Simulation summary

[PET-OMAD-S (machine-learned potential)] LaTiTaO6 (space group P-31c), -0.5% biaxial strain in the (0001) plane: volume = 13.5 Å³/atom
[r2SCAN] ZnRh2NiC (space group P4/mmm): lowest optical phonon frequency at Γ (imaginary shown as negative) = 55.88 cm-1
[LDA] Ba2AuTlO4 (space group P4/mmm): volume = 19.0 Å³/atom
[HSE06] AgGa2S3I (space group Cm) (remark: without LO-TO splitting): highest optical phonon frequency at Γ = 368 cm-1
[AK13] CsZnTlF4 (space group I4mm): average electron effective mass = 0.90 m_e
[r2SCAN] Sc2OSeF2 (space group R-3m), on the lattice of Lu2OSeF2 (remark: without LO-TO splitting): highest optical phonon frequency at Γ = 607 cm-1
[MVS] BaIr2Ru (space group R3m): mean density of states in a window of roughly ±0.2 eV centred on EF = 1.166 states/eV per atom, mean magnitude of the group velocity on the Fermi surface = 2.637 10⁵ m/s
[r2SCAN] MnS (manganese sulfide) (space group Cmc2_1): volume = 21.4 Å³/atom [measured: MnS (F-43m): volume = 21.95 Å³/atom (diffraction)]
[LDA] CdHg5Te6 (space group P3m1), +0.8% uniaxial strain along [0001]: volume = 34.0 Å³/atom
[HSE06] ScIn2N3 (space group Cmc21), on the lattice of ScGa2N3: computed band gap = 2.44 eV
[MS-B86bl] RhSn2 (space group Fm-3m): volume = 21.2 Å³/atom [measured: RhSn2 (I4/mcm): volume = 19.37 Å³/atom (diffraction)]
[PBEsol] Cd4Hg2SSe5 (space group P3m1): volume = 27.8 Å³/atom
[optB88-vdW] LuTlSSe (space group P-6m2) (remark: doubtful: the cell isn't fully relaxed): formation enthalpy = -1.56 eV/atom
[HSE06] Si (space group P21/m), at 2 GPa: computed band gap = 0.80 eV [measured: Si (crystalline, Fd-3m) at ambient pressure: band gap = 1.1 eV]
[TM] NbRu (space group Cmmm): mean density of states in a window of roughly ±0.4 eV centred on EF = 0.964 states/eV per atom
[EAM (force field)] L12 zirconium trialuminide (space group Pm-3m), at 12 GPa: volume = 16.4 Å³/atom [measured: ZrAl3 (I4/mmm) at ambient pressure: volume = 17.26 Å³/atom (diffraction)]
[HSE06] ordered AlAs0.8Sb0.2 (space group I-4), +1.6% uniaxial strain along [001], other dimensions held: computed band gap = 1.96 eV
[PET-OMat-S (machine-learned potential)] β-tin: volume = 28.5 Å³/atom [measured: volume = 27.06 Å³/atom (298 K, diffraction)]
[HISS] Ti2Cr (space group Cmcm): volume = 15.1 Å³/atom
[HSE06+D3(BJ)] AuSbS3 (space group Cmc2_1): computed direct band gap = 1.372 eV, hole effective mass mh* harmonically averaged over directions = 0.950 m_e
[BEEF-vdW] Ta2VMo (space group Fm-3m): mean density of states in a window of roughly ±0.2 eV centred on EF = 1.336 states/eV per atom, mean magnitude of the group velocity on the Fermi surface = 4.704 10⁵ m/s, G_VRH = 64.02 GPa, Young's modulus E in the Hill approximation = 174.1 GPa, C11 = 309.1 GPa, C12 = 155.3 GPa
[MS-PBEl] TiNbCr4 (space group F-43m): mean density of states in a window of roughly ±0.2 eV centred on EF = 0.610 states/eV per atom
[PBEsol] HfPdAgAl (space group F-43m): volume = 16.6 Å³/atom
[HSE12] Hf2MnRu (space group Fm-3m), on the lattice of Ta2MnRu: magnetic moment per atom = 0.02 Bohr magnetons per atom